Computed values

Crystal & Space group & Theory & Remark & Top optical phonon [cm-1] & experiment \\
\hline
perovskite lutetium chromite & - & r2SCAN+U & without LO-TO splitting & 701 & - \\
VP2O7 & Fdd2 & r2SCAN+U & without LO-TO splitting & 1355 & - \\
LuMnO₃ (lutetium manganite) & Pnma, #62 & r2SCAN+U & without LO-TO splitting & 617 & LuMnO3 (P63cm): highest zone-centre phonon 689 cm⁻¹ (single crystal, Raman) \\
As1 Cd1 K1 & P4/nmm, #129 & r2SCAN+rVV10 & without LO-TO splitting & 178 & - \\
Ga1 Se2 & P1, #1 & r2SCAN+rVV10 & without LO-TO splitting & 289 & - \\
C3H5Cl3MnN2 & C2/c & r2SCAN+rVV10 & without LO-TO splitting & 3281 & - \\
Cs1 H4 Li1 N2 O6 S2 & P1̄, #2 & r²SCAN & without LO-TO splitting & 3477 & - \\
Cu₂GeS₃ (copper germanium sulfide) & P31m, #157 & r²SCAN & without LO-TO splitting & 374 & - \\
Gd1 O3 V1 & Pnma, #62 & PBEsol+U & without LO-TO splitting & 644 & - \\
La1 Pd1 Sb2 & P4/nmm, #129 & r2SCAN+rVV10 & without LO-TO splitting & 172 & - \\
Ag2SiTe3 & Cmc21 & r2SCAN+rVV10 & without LO-TO splitting & 371 & - \\
Y₂(CO₃)₃ (yttrium carbonate) & I2₁3, #199 & r²SCAN & without LO-TO splitting & 1582 & - \\